DFT results

[r²SCAN+U] Li2CoFe3O6 (C2/m) (remark: the magnetic order is undecided): highest magnetic moment on any atom = 3.98 μB, Js = 1.14 T, energy change from FM to the most stable non-FM ordering = -44 meV per magnetic atom
[GGA-PBE] ScMn6Ge6 (P6/mmm): highest magnetic moment on any atom = 2.03 μB, Js = 0.00 T, absolute spin polarisation at the Fermi level = 0.0 %, energy change from FM to the most stable non-FM ordering = -5 meV per magnetic atom; vs measured: ordered moment 2.12 μB (for Mn, at 1.5 K, by neutron diffraction, on a powder)
[r²SCAN+rVV10] HfTiF6 (R-3): highest magnetic moment on any atom = 1.38 μB, Js = 0.20 T, energy change from FM to the most stable non-FM ordering = 42.3 meV per magnetic atom
[r²SCAN+rVV10] BaCa2 (P-3m1) (remark: the magnetic order is undecided): highest magnetic moment on any atom = 0.15 μB, Js = 0.02 T, absolute spin polarisation at the Fermi level = 16 %, energy change from FM to the most stable non-FM ordering = 4 meV per magnetic atom
[r²SCAN+U+rVV10] MnCrF6 (P-1): highest magnetic moment on any atom = 3.35 μB, Js = 0.00 T, energy change from FM to the most stable non-FM ordering = -6 meV per magnetic atom
[r²SCAN] Cs2CuO2 (Immm): highest magnetic moment on any atom = 0.40 μB, Js = 0.00 T, energy change from FM to the most stable non-FM ordering = -22 meV per magnetic atom
[r²SCAN+U] CuMnVO4 (Cmcm): highest magnetic moment on any atom = 4.22 μB, Js = 0.00 T, energy change from FM to the most stable non-FM ordering = -7 meV per magnetic atom
[r²SCAN+U] LiFeCrO4 (Pmn21): highest magnetic moment on any atom = 3.83 μB, Js = 0.00 T, absolute spin polarisation at the Fermi level = 0.0 %, energy change from FM to the most stable non-FM ordering = -71 meV per magnetic atom
[r²SCAN+U] Cs5Co2O7 (P21) (remark: the magnetic order is undecided): highest magnetic moment on any atom = 2.87 μB, Js = 0.00 T, energy change from FM to the most stable non-FM ordering = -121 meV per magnetic atom
[r²SCAN+U+rVV10] rock-salt MnO (Fm-3m): highest magnetic moment on any atom = 4.24 μB, Js = 0.00 T, energy change from FM to the most stable non-FM ordering = -75 meV per magnetic atom; vs measured: ordered moment 4.8 μB (for Mn)
[r²SCAN+rVV10] Mn4Rh4IrSb (R3m): highest magnetic moment on any atom = 3.89 μB, Js = 1.46 T, absolute spin polarisation at the Fermi level = 94 %, energy change from FM to the most stable non-FM ordering = 25 meV per magnetic atom
[GGA-PBE] LiNbO3-type FeScO3 (R3c): highest magnetic moment on any atom = 3.47 μB, Js = 0.00 T, energy change from FM to the most stable non-FM ordering = -346 meV per magnetic atom; vs measured: ordered moment 3.71 μB (for Fe, 5 K, neutron powder diffraction)
[r²SCAN] CeCuSi2 (Cmcm): highest magnetic moment on any atom = 0.88 μB, Js = 0.00 T, absolute spin polarisation at the Fermi level = 0.0 %, energy change from FM to the most stable non-FM ordering = -9 meV per magnetic atom
[r²SCAN+U] Ag2Fe3O2F7 (Ima2): highest magnetic moment on any atom = 3.84 μB, Js = 0.00 T, energy change from FM to the most stable non-FM ordering = -247 meV per magnetic atom
[r²SCAN] L21 Ni2FeGa: highest magnetic moment on any atom = 3.09 μB, Js = 0.94 T, absolute spin polarisation at the Fermi level = 61 %, energy change from FM to the most stable non-FM ordering = 49.2 meV per magnetic atom; vs measured: Ni2FeGa (orthorhombic martensite): saturation moment per atom 0.792 μB (5 K)
[r²SCAN] Li4Os2O7 (P-1): highest magnetic moment on any atom = 1.10 μB, Js = 0.00 T, energy change from FM to the most stable non-FM ordering = -262 meV per magnetic atom